compound  space group  experiment  theory  atomic volume [Å³ per atom]
monoclinic Ni₃O₈P₂  #14  volume = 10.65 Å³/atom (diffraction)  r2SCAN  12
Mn2IrCuSb2  I-42d  -  r2SCAN  19